Simulation summary

Cr2ScB6 in P6/mmm by r²SCAN -> magnetic moment 0.37 μB per atom
In4Pd15V in P4/mmm by r²SCAN -> magnetic moment 0.00 μB per atom
CrSbS2 in Pc by r²SCAN+rVV10 -> magnetic moment 0.00 μB per atom
Cu2TcI6 in R-3 by r²SCAN+rVV10 -> magnetic moment 0.00 μB per atom
Mg2YCa in P4/mmm by r²SCAN -> magnetic moment 0.08 μB per atom
NpFeBr6 in P-31m by r²SCAN+U+rVV10 -> magnetic moment 0.00 μB per atom
NiMnZr4 in I422 by r²SCAN -> magnetic moment 0.00 μB per atom
TlCoBr4 in P-1 by r²SCAN+U+rVV10 -> magnetic moment 0.00 μB per atom
Mn2FeSbO6 in P21/c by r²SCAN+U -> magnetic moment 0.00 μB per atom; vs experiment: Mn2FeSbO6 (ilmenite-type, Fe/Sb disordered, R-3): saturation moment per atom = 0.435 μB (ceramic, 10 K, SQUID magnetometry)
IrCoZrMg in F-43m by r²SCAN -> magnetic moment 0.00 μB per atom
MnVYGe2 in I-4m2 by r²SCAN -> magnetic moment 0.17 μB per atom
Cr2Ti3SbP6O24 in P1 by r²SCAN+U -> magnetic moment 0.19 μB per atom
Pu3BrCl7 in P3m1 by r²SCAN+rVV10 -> magnetic moment 1.45 μB per atom
MnPd6Ga2 in C2/m by r²SCAN -> magnetic moment 0.00 μB per atom
Cr3Co2O12 in Pbcn by r²SCAN+U -> magnetic moment 0.00 μB per atom
In9Rh4Sc11 in Cmmm by r²SCAN -> magnetic moment 0.04 μB per atom
SnMn2CeO6 in R3 by r²SCAN+U -> magnetic moment 0.00 μB per atom
ZrPa3Li4Se8 in R-3m by r²SCAN -> magnetic moment 0.00 μB per atom
Ga3Pt12Co in P4/mmm by r²SCAN -> magnetic moment 0.23 μB per atom
Fe6VGe in P4/mmm by r²SCAN -> magnetic moment 1.58 μB per atom
Ga4NiCdO8 in R3m by r²SCAN+U -> magnetic moment 0.00 μB per atom
Fe2AgI6Cl2 in P-3 by r²SCAN+U+rVV10 -> magnetic moment 0.82 μB per atom
Hf2Ti3In in Pmc21 by r²SCAN -> magnetic moment 0.00 μB per atom
Pu2TlLiO8 in Cmmm by r²SCAN -> magnetic moment 0.00 μB per atom
CuMoTi4 in P4/mmm by r²SCAN -> magnetic moment 0.17 μB per atom
CrZrO4 in P1 by r²SCAN+U -> magnetic moment 0.33 μB per atom
Sc6Ga5Sb in Cmmm by r²SCAN -> magnetic moment 0.00 μB per atom
Cu3TiF8 in P1 by r²SCAN+U -> magnetic moment 0.00 μB per atom
URb2Sb2S6 in C2/m by r²SCAN+rVV10 -> magnetic moment 0.00 μB per atom
Mn6ZrGe6 in P6/mmm by r²SCAN -> magnetic moment 0.00 μB per atom
CaNiUS3 in Cmcm by r²SCAN -> magnetic moment 0.33 μB per atom
V2Pd8Zn in C2/m by r²SCAN -> magnetic moment 0.00 μB per atom